Compound & Symmetry & Case & Method & Result & experiment \\
\hline
Cu2ZnSiS4 & Pc & - & vdW-DF-cx & volume 18.2 A^3/atom & Cu2ZnSiS4 (Pmn21): volume 18.26 Å³/atom (296 K, diffraction) \\
NiCo$_{3}$V$_{2}$ & Cmmm, orthorhombic & - & MS-PBEl & calculated bandgap 0.00 eV & - \\
Pt$_{10}$RhIr & I4/mmm, tetragonal & -1.5% biaxial strain in the (001) plane & r²SCAN & a-axis lattice constant 3.858 angstrom; lattice parameter c 24.01 angstrom; crystal density 20.87 g/cc; mean nearest-neighbour (NN) spacing 2.726 angstrom; distance from rhodium to the closest atom in its first coordination shell 2.723 angstrom; longest Rh bond length in the first coordination shell 2.728 angstrom & - \\
TiPTe & Immm, orthorhombic & - & r²SCAN+rVV10 & DOS near E$_{F}$ (about ±0.2 eV) 0.107 states/eV per atom & - \\